Calculated properties

| Compound | Symmetry | System | Functional | Remark | Conduction band minimum below the vacuum level [eV] | lab value |
|---|---|---|---|---|---|---|
| Al$_2$TeSe | - | neutral Te monovacancy (V$_\text{Te}$) in a sheet, 36-atom cell | DFT-PBE | doubtful | 4.14 | - |
| α-germanium(II) selenide | Pnma | two-dimensional crystal, 4 layers | rev-vdW-DF2 | - | 3.92 | GeSe (Pnma): electron affinity = 4.27 eV (ionisation energy less the band gap) |
| Sb2Te3 | R-3m | sheet, 3 layers | DFT (LDA) | - | 4.63 | - |
| YSc$_4$N$_5$ (110) surface | I4/mmm | 4.6 Å film | PW91 | - | 2.49 | - |
| MgZn$_3$O$_4$ (11$\bar{2}$0) surface | P3m1 | 4.9 Å film | PBE+D3 | - | 4.05 | - |
| Ga2TeSe | P3m1 | sheet, 2 layers | revPBE+D3(BJ) | - | 3.51 | - |
| Sc$_3$Al$_2$N$_5$ (010) surface | Immm | 6.6 Å film | WC | - | 2.94 | - |
| wurtzite indium monoantimonide (10$\bar{1}$0) surface | - | 4.1 Å film | DFT-PBE | - | 3.75 | InSb (F-43m): electron affinity = 4.59 eV |
| HfPtS$_2$Se$_2$ (110) surface | Imm2 | 5.3 Å film | RPBE | - | 5.23 | - |
| wurtzite CdSe | P63mc | (10-10) surface, 7.5 Å film | HSE06@PBE | - | 4.08 | CdSe (hexagonal, P63mc): electron affinity = 4.95 eV |
| wurtzite indium monophosphide (11$\bar{2}$0) surface | - | 8.4 Å film | HSE06@PBE | - | 3.66 | InP (cubic, F-43m): electron affinity = 4.4 eV |
| coccinite (mercury diiodide) | - | two-dimensional crystal, 2 layers | r²SCAN+D3(BJ) | - | 4.46 | - |
| In4Ga2SeS5 | - | sheet | PBE0@PBE | doubtful | 3.84 | - |
| CoSBr | Pmmn | two-dimensional crystal, 2 layers | DFT (r2SCAN) | - | 6.01 | - |
| In3GaS4 | - | sheet | DFT-PBE | doubtful | 4.55 | - |
| magnesium dicarbide (MgC$_2$) | I4/mmm | (001) slab, 8.4 Å film | DFT-PBEsol | - | 4.07 | - |
| strontium lanthanum gallate (SrLaGaO$_4$) | I4mm | (100) slab, 5.8 Å film | DFT-PBEsol | - | 2.08 | - |
| c-boron nitride (110) surface | - | 6.4 Å film | revTPSS | - | 4.34 | BN (cubic, F-43m): electron affinity = -0.3 eV |
| monoclinic ZrO2 | P21/c | (001) surface, 10.4 Å film | HSE06@PBE | - | 2.81 | ZrO2 (phase not stated): electron affinity = 2.4 eV |
| Ge2SeS | - | sheet | DFT (r2SCAN) | - | 3.29 | - |
| In$_2$AlPAs$_2$ (010) surface | Cm | 4.1 Å film | PBE+D3(BJ) | - | 3.60 | - |
| Y2Sc2InN5 | C2/m | (100) surface, 9.6 Å film | hybrid DFT (HSE06) | - | 2.96 | - |
| Sn2S3Se | Cm | sheet, 2 layers | r²SCAN+D3(BJ) | doubtful | 5.12 | - |
| GeSb$_2$Se$_4$ | R3m | two-dimensional crystal, 1 layer | rev-vdW-DF2 | doubtful | 5.75 | - |